Calculated properties

Task: estimate the r2SCAN+rVV10 result for C₁₀H₂₄N₂NiO₆ [C2, No. 5].
Answer: maximum local spin moment 1.688 μB

Task: estimate the r²SCAN result for γ-MnS [P63mc] (remark: not the ground state).
Answer: maximum local spin moment 4.309 μB
In experiments on it, the ordered moment is 5 μB (wurtzite, for Mn).

Task: estimate the r²SCAN result for Ca₂MnO₃ [Immm, No. 71] (+1.2% uniaxial strain along [010]).
Answer: maximum local spin moment 4.495 μB, strain-induced change in total energy 0.993 meV atom⁻¹ and σ (uniaxial, tension positive) 2.218 GPa

Q: What does HSE give for defect chalcopyrite CoGa₂S₄ (spins 120° spiral)?
A: The maximum local spin moment is 2.472 μB.

Q: What does HSE06+D3(BJ) give for Zr₂VS₄Te₂ [Cm, No. 8] (+1.5% shear strain between [010] and [001])?
A: The maximum local spin moment is 1.808 μB.

Q: What does GGA-PBEsol give for CoPt3 [Pm-3m] (+1.5% uniaxial strain along [110], other dimensions held)?
A: The maximum local spin moment is 1.935 μB and the σ (uniaxial, tension positive) is 5.887 GPa.
As measured, unstrained CoPt3 (Pm-3m) has an ordered moment of 1.64 μB (for Co, polarized neutron diffraction).

Task: estimate the WC result for Co4Si [I4/m] (spins parallel).
Answer: maximum local spin moment 1.077 μB

Q: What does HSE give for CsMnBr₃ [P6₃/mmc, No. 194] (-1% biaxial strain in the (0001) plane) (remark: not the ground state)?
A: The maximum local spin moment is 4.616 μB.
Experimentally, unstrained CsMnBr3 (CsNiCl3 type, P63/mmc) has an ordered moment of 3.5 μB (for Mn, 4.5 K).